First-principles data

Crystal; Space group; Theory; Remark; Result; measured
triclinic CuWO4; P-1; HSE06; -; computed direct gap E_g^dir 3.67 eV; -
cubic Ho2 O7 Zr2; Fd-3m; r2SCAN; -; volume 12.9 Å3/atom; -
tetragonal H1 Li1 Pd1; P4/mmm; r2SCAN; -; line resistivity at 8 nm linewidth and 300 K (square cross-section, r2SCAN) 25.9 μΩ cm; -
LiInSi2O6; C2/c; r2SCAN; -; conduction-band effective mass 0.48 mₑ; -
layered lithium cobalt oxide; -; r2SCAN; -; enthalpy of formation -1.75 eV atom⁻¹; formation enthalpy -679.6 kJ/mol (powder, 300 K)
hexagonal Na1 O2 Ta1; P6_3/mmc; HSE06; -; "computed direct gap E_g^dir 2.35 eV; density ρ 9.05 g/cc; energy relative to competing phases 18 meV per atom"; -
C15 NaPt2; Fd-3m; r2SCAN, for the best-conducting or the mean polarisation; above a zero of ε1 at 1.29 eV that is too damped to count; lowest plasmon energy (best-conducting or mean polarization) 21.10 eV; -
trigonal GST; P3m1; r2SCAN+D4; -; conduction-band effective mass 0.24 mₑ; -
NaAlS2; Pna21; r2SCAN+rVV10; without LO-TO splitting; highest-frequency Γ mode without LO–TO splitting 499 cm⁻¹; -
tetragonal Br4 Cd1 Li2; I-42m; r2SCAN; -; ε_inf 3.05; -
rhombohedral Ca2 O6 Sb1 Sc1; R3; r2SCAN; -; enthalpy of formation -2.94 eV atom⁻¹; -
trigonal Ag2 P2 Th1; P-3m1; HSE06, on the structure from r2SCAN, of the electrons alone; -; "HSE06 refractive index 3.674; birefringence Δn calculated with HSE06 0.117"; -
cubic Ba1 Pd1; Pm-3m; r2SCAN; -; "density ρ 6.98 g/cc; cohesion energy 3.58 eV atom⁻¹; DOS(E_F) 0.055 per eV per atom"; -
orthorhombic Pt1 Sr3; Cmcm; r2SCAN; -; "α_sol (flat surface) 42 %; plasmonic FOM (−Re ε/Im ε) at 633 nm 0.71; R(633 nm) 60 %; visible light transmission (VLT) at 10 nm film thickness 53 %; difference in reflectivity between polarization directions at a wavelength of 633 nm 8 points; mean interband contribution to Im ε between 800 and 2500 nm 30.8"; -
orthorhombic Ag1 Bi1 K2; Cmcm; r2SCAN+rVV10; -; volume 34.7 Å3/atom; Ag1 Bi1 K2 (C2221): volume 35.01 Å³/atom (diffraction)
orthorhombic thorium diselenide; Pnma; r2SCAN+rVV10; -; static k value 26.6; -